* ZrBi in P4/nmm, no. 129: r²SCAN V/N 25.9 Å^3/atom [measured: ZrBi (Cmcm): volume 24.80 Å³/atom (293 K, diffraction)]
* La2Zn2In3 in P21/m, no. 11, Va_In^0 (6-fold site), 28-atom supercell, referenced to the pure elements: GGA-PBEsol formation energy E_f 1.96 eV
* Sr2CuSO2 in Immm: GGA-PBEsol formation energy -1.73 eV atom⁻¹
* Ru5Pt3 in Cmm2, no. 35, Va_Ru^0 (next to 5 Pt and 7 Ru), ruthenium-rich, 32 atoms/cell: GGA-PBEsol formation energy E_f 1.33 eV
* (0001) ZrTi6Ge4 surface in R-3m, no. 166, 14.0 Å thick: GGA-PBEsol surface energy σ 1.89 J/m2
* (110) Hf4NbC2N3 surface in I4mm, no. 107, 9.0 Å thick: optPBE-vdW work function Φ 2.87 eV
* Ni3PtPd3Al in C2/c, no. 15: SevenNet-l3i5 (machine-learned potential) V/N 13.7 Å^3/atom
* WPt8 in I4/mmm, no. 139, Ag_Pt (next to 10 Pt and 2 W), on 1 of 24 sublattice sites: WC (remark: doubtful: it includes the strain energy of another functional's geometry) substitution energy E_sub 0.63 eV
* Zn4P6N12S in I-43m, no. 217: RS-DDH calculated largest E_g near the Fermi energy 6.452 eV, calculated ε(lowest unoccupied) − ε(highest occupied) 6.452 eV
* MgMo2Ni2Rh in I4mm, no. 107: GGA-PBEsol formation energy -0.11 eV atom⁻¹
* CaMg4La5 in P4/mmm: PET-OMat-S (machine-learned potential) C44 28.35 GPa, VRH Poisson's ratio 0.262, aggregate compressional wave velocity V_P 3.392 km s⁻¹, aggregate shear-wave velocity V_S 1.928 km s⁻¹, elastic Debye temperature θ_D 198.9 K
* (001) Ni4Al surface in Imma, no. 74, 5.9 Å thick: optPBE-vdW (remark: doubtful: it includes the strain energy of another functional's geometry) surface energy σ 2.04 J/m2